{"formula": "TlIn3I3Br", "sg": "Pm", "xc": "HSE", "calculated band gap [eV]": 1.8}
{"formula": "BaPtP", "sg": "P213", "expt.": "band gap = 0 eV (a metal, no gap)", "xc": "GGA-PBEsol", "calculated band gap [eV]": 0.0}
{"formula": "Ca2TlN", "sg": "R-3m", "xc": "DFT-LDA", "calculated band gap [eV]": 0.0}
{"formula": "Pt4Sn3Sb2Se3", "sg": "R3", "xc": "HSE", "calculated band gap [eV]": 0.4}
{"formula": "Li2Mg3As3", "sg": "I-4m2", "xc": "r²SCAN", "calculated band gap [eV]": 0.0}
{"formula": "Li4P", "sg": "I41/amd", "xc": "r²SCAN", "calculated band gap [eV]": 0.0}
{"formula": "ZnBe2S3", "sg": "Pmn21", "xc": "r²SCAN", "calculated band gap [eV]": 3.1}
{"formula": "LiBaNiGe", "sg": "Cmcm", "xc": "r²SCAN", "calculated band gap [eV]": 0.0}
{"formula": "MgGa2Br8", "sg": "P-3", "xc": "HSE", "calculated band gap [eV]": 3.7}
{"formula": "NaAlSi2P4", "sg": "I-4", "xc": "r²SCAN", "calculated band gap [eV]": 1.3}
{"formula": "BaBi4GeI4", "sg": "P2/m", "xc": "r2SCAN+rVV10", "calculated band gap [eV]": 0.6}
{"formula": "YBiSb2O8", "sg": "C2", "xc": "G0W0 with spin-orbit coupling", "calculated band gap [eV]": 4.3}